First-principles data

DFT (PBEsol) predicts that TaFeGe (space group Pnma) has a shear modulus of 101 GPa and a Young modulus of 264 GPa.

r2SCAN meta-GGA predicts that TiVGeC (space group P6₃mc, no. 186) has a shear modulus of 112 GPa and a Young modulus of 278 GPa.

r2SCAN meta-GGA gives ordered Hf₀.₇₅Zr₀.₂₅N (space group P6₃/mmc, no. 194) a shear modulus of 174 GPa and a Young modulus of 430 GPa.

r2SCAN meta-GGA predicts that TiCoPt (space group Pmmn, no. 59) has a shear modulus of 53 GPa and a Young modulus of 144 GPa.

r2SCAN+U predicts that Na₃CrF₆ (space group P2₁/c, no. 14) has a shear modulus of 28 GPa and a Young modulus of 72 GPa.

r2SCAN meta-GGA predicts that NaLi₂AsO₄ (space group Pmn2₁, no. 31) has a shear modulus of 33 GPa and a Young modulus of 84 GPa.

r2SCAN+U predicts that Li₄V₃OF₁₁ (space group P1, no. 1) has a shear modulus of 36 GPa and a Young modulus of 91 GPa.

r2SCAN meta-GGA gives TiV₅ (space group P1̄, no. 2) a shear modulus of 56 GPa and a Young modulus of 149 GPa.

r2SCAN meta-GGA gives Ta₄N₅ (space group I4/m, no. 87) a shear modulus of 183 GPa and a Young modulus of 460 GPa.

r2SCAN+rVV10 gives BiThTe (space group P4/nmm) a shear modulus of 31.7 GPa and a Young modulus of 83 GPa.

r2SCAN meta-GGA predicts that BaLa₈CoSi₆O₂₆ (space group P3, no. 143) has a shear modulus of 47 GPa and a Young modulus of 124 GPa.

r2SCAN meta-GGA predicts that Y₆MoO₁₂ (space group R3̄, no. 148) has a shear modulus of 71 GPa and a Young modulus of 185 GPa.

r2SCAN+U predicts that HfTi₂O₆ (space group C2/m, no. 12) has a shear modulus of 78 GPa and a Young modulus of 203 GPa.

r2SCAN meta-GGA predicts that Fe₄Ni₁₅Si (space group P4/mmm, no. 123) has a shear modulus of 107 GPa and a Young modulus of 275 GPa.

r2SCAN meta-GGA gives GdBiO₃ (space group R3̄, no. 148) a shear modulus of 36 GPa and a Young modulus of 94 GPa.

r2SCAN meta-GGA gives ordered Cd₀.₅Zn₀.₅Te (space group I4̄2d, no. 122) a shear modulus of 19 GPa and a Young modulus of 50 GPa.

r2SCAN meta-GGA gives VP₄ (space group C2/c, no. 15) a shear modulus of 62 GPa and a Young modulus of 148 GPa.

r2SCAN+rVV10 gives AgCo(SO4)2 (space group C2/m) (no spin) a shear modulus of 40.2 GPa and a Young modulus of 102 GPa.

r2SCAN+rVV10 predicts that La₂CCl (space group R3̄m, no. 166) has a shear modulus of 36 GPa and a Young modulus of 92 GPa.

r2SCAN meta-GGA predicts that Ti₄C₃N (space group R3̄m, no. 166) has a shear modulus of 211 GPa and a Young modulus of 502 GPa.

r2SCAN meta-GGA gives Heusler Pd₂HfAl (space group Fm3̄m, no. 225) a shear modulus of 22 GPa and a Young modulus of 64 GPa.

r2SCAN meta-GGA predicts that zinc-blende BeSe (space group F-43m) has a shear modulus of 56.9 GPa and a Young modulus of 138 GPa.

r2SCAN meta-GGA gives TiNbIr2 (space group P4/mmm) a shear modulus of 113 GPa and a Young modulus of 297 GPa.

r2SCAN meta-GGA gives Hf₃BN₂ (space group Immm, no. 71) a shear modulus of 181 GPa and a Young modulus of 434 GPa.

r2SCAN meta-GGA predicts that rocksalt ThS has a shear modulus of 40.6 GPa and a Young modulus of 110 GPa.

r2SCAN meta-GGA predicts that Rb₂CdF₄ (space group I4/mmm, no. 139) has a shear modulus of 17 GPa and a Young modulus of 46 GPa.

r2SCAN meta-GGA predicts that AlSiCN (space group Pmc21) has a shear modulus of 162 GPa and a Young modulus of 389 GPa.

r2SCAN+rVV10 gives KBaP₃O₉ (space group P1̄, no. 2) a shear modulus of 23 GPa and a Young modulus of 58 GPa.

r2SCAN+rVV10 gives α-quartz SiO₂ a shear modulus of 45 GPa and a Young modulus of 100 GPa. Experiment gives it a shear modulus of 44.3 GPa (295 K, Voigt-Reuss-Hill average of measured elastic constants) and a Young's modulus of 75.8 GPa (quartz, single crystal, whisker, 2-10 micron).

r2SCAN meta-GGA predicts that B2 ScAl (space group Pm3̄m, no. 221) has a shear modulus of 47 GPa and a Young modulus of 118 GPa.

r2SCAN meta-GGA predicts that SmPt₂Si₂ (space group P4/nmm, no. 129) has a shear modulus of 51.4 GPa and a Young modulus of 140 GPa.

r2SCAN meta-GGA predicts that NiCrTiS₄ (space group Cm, no. 8) has a shear modulus of 51 GPa and a Young modulus of 125 GPa.